First-principles data

DFT (r2SCAN) run on TiAlN2 (Pmmn) finished: volume per atom = 10.5 Å3/atom
rMS-RPBEl run on FePt2Ni (P4/mmm), (001) plane strained biaxially by -0.75% finished: volume per atom = 13.3 Å3/atom
DFT (PBEsol) run on RbNaCdTe2 (P2/c) finished: volume per atom = 35.1 Å3/atom
DFT (r2SCAN) run on ZrW2TiC4 (C2/m) finished: volume per atom = 10.9 Å3/atom
DFT (r2SCAN) run on Zr6ZnBi2 (P-62m) finished: volume per atom = 22.7 Å3/atom
MACE-MPA-0 (machine-learned potential) run on Ag (Im-3m), pressure: 7.5 GPa finished: volume per atom = 16.9 Å3/atom [lab value: Ag (Fm-3m) at ambient pressure: volume 17.06 Å³/atom (diffraction)]
DFT (r2SCAN) run on ZrIrCo (Imma) finished: volume per atom = 15.1 Å3/atom
SevenNet-l3i5 (machine-learned potential) run on CoNi5S8 (F-43m) finished: volume per atom = 14.9 Å3/atom
DFT (r2SCAN) run on URuGa5 (P4/mmm) (remark: not the ground state; doubtful) finished: volume per atom = 18.1 Å3/atom
PET-OMat-S (machine-learned potential) run on CsIO3 (R3m), (0001) plane strained biaxially by -0.8% finished: volume per atom = 21.7 Å3/atom [lab value: unstrained CsIO3 (R3m): volume 20.37 Å³/atom (296 K, diffraction)]
DFT (r2SCAN) run on ZnO (R3m) finished: volume per atom = 11.9 Å3/atom [lab value: ZnO (P63mc): volume 11.90 Å³/atom (298 K, diffraction)]
MACE-MPA-0 (machine-learned potential) run on TiV2Fe (Immm) finished: volume per atom = 13.2 Å3/atom